Simulation summary

| formula | symmetry | experiment | functional | lattice parameter a [Å] | lattice parameter b [Å] | c-axis length [Å] |
|---|---|---|---|---|---|---|
| PdZrSi | Pnma, no. 62 | a = 6.59, b = 3.89, c = 7.57 Å (quoted from experiment, on the paper's own axes) | r2SCAN | 6.635 | 3.900 | 7.612 |